- Ba1 Ga2 Pt2 Sr1 in P-3m1: DFT (PBEsol) (remark: without LO-TO splitting) highest phonon wavenumber at q = 0 (without LO–TO splitting) 195 1/cm
- Al3 As5 B1 Ga1 in R3m: DFT (PBEsol) (remark: without LO-TO splitting) highest phonon wavenumber at q = 0 (without LO–TO splitting) 628 1/cm
- Sn5S2Se3 in R-3m: PET-OMAD-S (machine-learned potential) (remark: without LO-TO splitting) highest phonon wavenumber at q = 0 (without LO–TO splitting) 209 1/cm
- Ag1 Cu1 O4 Sr2 in C2/m: MACE-MPA-0 (machine-learned potential) (remark: without LO-TO splitting) highest phonon wavenumber at q = 0 (without LO–TO splitting) 518 1/cm
- Be3 Hg5 S6 Se2 in P3m1: r2SCAN meta-GGA (remark: without LO-TO splitting) highest phonon wavenumber at q = 0 (without LO–TO splitting) 637 1/cm
- CaCu2SiS4 in I-42m: r²SCAN+D3(BJ) (remark: without LO-TO splitting) highest phonon wavenumber at q = 0 (without LO–TO splitting) 529 1/cm
- Al2 As3 In3 P2 in R3m, +1% equibiaxial strain in (0001): DFT (PBEsol) (remark: without LO-TO splitting) highest phonon wavenumber at q = 0 (without LO–TO splitting) 424 1/cm
- Nb5Zn in Cmmm: DFT (PBEsol) (remark: without LO-TO splitting) highest phonon wavenumber at q = 0 (without LO–TO splitting) 236 1/cm
- Al4 Ga4 Se7 Te1 in P3m1, under uniaxial strain of -1% in the [11-20] direction: rVV10 (remark: without LO-TO splitting) highest phonon wavenumber at q = 0 (without LO–TO splitting) 436 1/cm
- Al1 La1 Zn1 in Imm2, -2% equibiaxial strain in (001): r2SCAN meta-GGA (remark: without LO-TO splitting) highest phonon wavenumber at q = 0 (without LO–TO splitting) 277 1/cm
- Cu1 Pd3 in P6₃/mmc: HSE06 hybrid DFT (remark: without LO-TO splitting) highest phonon wavenumber at q = 0 (without LO–TO splitting) 230 1/cm
- In3 Na1 P2 Te2 in P-4m2, lattice fixed to that of NaIn₃P₂Se₂: DFT (PBEsol) (remark: without LO-TO splitting) highest phonon wavenumber at q = 0 (without LO–TO splitting) 340 1/cm
- Ba1 Hg3 La2 in P4/mmm: PET-OMAD-S (machine-learned potential) (remark: without LO-TO splitting) highest phonon wavenumber at q = 0 (without LO–TO splitting) 90 1/cm
- Al4 As3 Ga1 P2 in I-4m2: GFN1-xTB (tight binding) (remark: without LO-TO splitting) highest phonon wavenumber at q = 0 (without LO–TO splitting) 400 1/cm
- Al4 In1 Rh5 in P4/mmm: MACE-MPA-0 (machine-learned potential) (remark: without LO-TO splitting) highest phonon wavenumber at q = 0 (without LO–TO splitting) 355 1/cm
- CuAgIn4 in P4/mmm, on the lattice of AuAgIn4: SevenNet-l3i5 (machine-learned potential) (remark: without LO-TO splitting) highest phonon wavenumber at q = 0 (without LO–TO splitting) 126 1/cm
- BiSI in C2/m: rVV10 (remark: without LO-TO splitting) highest phonon wavenumber at q = 0 (without LO–TO splitting) 262 1/cm [observed: BiSI (orthorhombic paraelectric, Pnma): highest zone-centre phonon = 285 cm⁻¹ (film, Raman)]
- Al3 As4 Bi1 Ga2 in R3m: r2SCAN meta-GGA (remark: without LO-TO splitting) highest phonon wavenumber at q = 0 (without LO–TO splitting) 372 1/cm
- La2Cu2In in Immm: r2SCAN meta-GGA (remark: without LO-TO splitting) highest phonon wavenumber at q = 0 (without LO–TO splitting) 158 1/cm
- Cu1 Li1 Mg1 S4 Sn1 in I-4, +3% equibiaxial strain in (001): SevenNet-l3i5 (machine-learned potential) (remark: without LO-TO splitting) highest phonon wavenumber at q = 0 (without LO–TO splitting) 344 1/cm
- As3 Ga2 In4 P3 in P3m1, 2 GPa: HSE06 hybrid DFT (remark: without LO-TO splitting) highest phonon wavenumber at q = 0 (without LO–TO splitting) 380 1/cm
- Cu2 Sn2 Sr1 in C2/m: r2SCAN meta-GGA (remark: without LO-TO splitting) highest phonon wavenumber at q = 0 (without LO–TO splitting) 206 1/cm
- zincblende ZnSe in F-43m, 1 GPa: N12-SX (remark: without LO-TO splitting) highest phonon wavenumber at q = 0 (without LO–TO splitting) 215 1/cm [observed: ZnSe (zinc blende, F-43m) at ambient pressure: highest zone-centre phonon = 205 cm⁻¹ (powder, 300 K, Raman scattering)]
- Be1 Se1 in P4₂/mnm, under uniaxial strain of -1% in the [001] direction: PET-MAD-S 1.6 (machine-learned potential) (remark: without LO-TO splitting) highest phonon wavenumber at q = 0 (without LO–TO splitting) 572 1/cm [observed: Be1 Se1 (F-43m): highest zone-centre phonon = 501 cm⁻¹ (film, Raman scattering)]